Simulation summary

We ran GGA-PBEsol on MoP₂ (molybdenum diphosphide) (C2/m, monoclinic) (ε_[001] = -2.4%, uniaxial) and found that its computed band gap is 0.00 eV. In the lab, unstrained MoP2 (orthorhombic Cmc21) shows a band gap of 0 eV (metallic, no gap).
We ran HSE on Bi₃NbO₇ (C222₁, orthorhombic) (biaxially strained by +0.8% in the (010) plane) and found that its computed band gap is 3.05 eV.